Pt₃S₄Se₂ (No. 164) by rVV10 -> cell volume per atom 20 Å3/atom
Ga3AlN4 (P3m1), -2.25% uniaxial strain along [0001], other dimensions held by GGA-PBE (remark: without LO-TO splitting) -> top zone-centre optical mode 766 1/cm
CsCa₄AsO₃ (No. 187) by RPBE -> hole effective mass (harmonic mean over directions) 2.101 m_e
Mg₂GeHgO₄ (No. 160) by SevenNet-l3i5 (machine-learned potential) (remark: doubtful: it relaxed to a cell whose proportions differ from the given one's by over 8%; without LO-TO splitting) -> top zone-centre optical mode 560 1/cm
HfWO5 (Pm), +2% biaxial strain in the (100) plane by GGA-PBE -> calculated minimum direct band gap 0.390 eV
anatase TiO₂, -2% biaxial strain in the (110) plane by GGA-PBEsol (remark: without LO-TO splitting) -> top zone-centre optical mode 635 1/cm [experiment: unstrained TiO2 (anatase, I41/amd): highest zone-centre phonon = 639 cm⁻¹ (powder, Raman)]
K₂Sb₂Al₂O₇ (No. 164) by GGA-PBEsol (remark: without LO-TO splitting) -> top zone-centre optical mode 987 1/cm
Pt₃Zn₃Sn₂ (No. 25), +2% uniaxial strain along [100] by GGA-PBEsol -> cell volume per atom 16 Å3/atom